Simulation summary

- Ba2 Cu3 O5 in Cmmm, orthorhombic: PBEsol formation energy -1.5 eV/atom
- Cs2 F6 Fr1 I3 in C2/m, monoclinic: PBEsol formation energy -1.9 eV/atom
- Al1 Cu1 Mn1 in P4/nmm, tetragonal: PBEsol formation energy -0.2 eV/atom
- Cs2Nb2TeSSe4 in P1: r²SCAN-L (remark: doubtful: it includes the strain energy of another functional's geometry) formation energy -1.0 eV/atom
- Cu1 Ir1 Ni1 in P3m1, trigonal: HSE06 formation energy 0.0 eV/atom
- Ga2 In1 Sb3 in I4̄m2, tetragonal: r2SCAN formation energy -0.2 eV/atom
- Ag2 Se2 Sr1 in I4/mmm, tetragonal: HSE06 formation energy -0.9 eV/atom
- Al1 Cd3 Zn2 in Cmmm, orthorhombic: PBEsol formation energy 0.1 eV/atom
- titanium(II) sulfide in Cmcm, orthorhombic: HSE06 formation energy -1.5 eV/atom; vs observed: TiS (P63/mmc): formation enthalpy -269.8 kJ/mol (thermochemical tables of Kubaschewski et al.)
- F6 Ge1 K1 Li1 in P312, trigonal: r²SCAN+D3(BJ) formation energy -3.0 eV/atom
- chalcopyrite magnesium silicon nitride in I4̄2d, tetragonal: PET-MAD-S 1.6 (machine-learned potential) formation energy -1.4 eV/atom
- SbAs3O4F4 in P1: SevenNet-l3i5+D3(BJ) (machine-learned potential) formation energy -1.7 eV/atom
- zirconium digermanide in Cmcm, orthorhombic: SOGGA formation energy -0.8 eV/atom
- Au1 Co1 Sn1 in I4/mmm, tetragonal: PBEsol formation energy 0.0 eV/atom
- TaNbW8Mo2 in Cm: LDA (remark: doubtful: it includes the strain energy of another functional's geometry) formation energy -0.1 eV/atom
- Ag2 Ca1 Ge2 Y1 in P3̄m1, trigonal: PBEsol formation energy -0.6 eV/atom
- Ba2 La1 O6 Ta1 in C2/m, monoclinic: PBEsol formation energy -3.2 eV/atom
- potassium calcium iodide in R3̄, rhombohedral: r²SCAN+rVV10 formation energy -2.0 eV/atom
- Au1 Pt1 Ti6 in Pm3̄, cubic: HSE06 (remark: doubtful: it includes the strain energy of another functional's geometry) formation energy -0.5 eV/atom
- Li2SOH2 in Pmn21: RPA@r²SCAN (remark: doubtful: it includes the strain energy of another functional's geometry) formation energy -1.3 eV/atom
- Al3 C1 W8 in P422, tetragonal: LDA (remark: doubtful: it includes the strain energy of another functional's geometry) formation energy 0.3 eV/atom
- Ir1 Mo2 in I4/mmm, tetragonal: r2SCAN formation energy -0.1 eV/atom
- Cd1 Hg3 S6 Zn2 in P3m1, trigonal: r2SCAN formation energy -0.5 eV/atom
- CsKRb2Mg4Bi4 in I4mm: LDA formation energy -0.6 eV/atom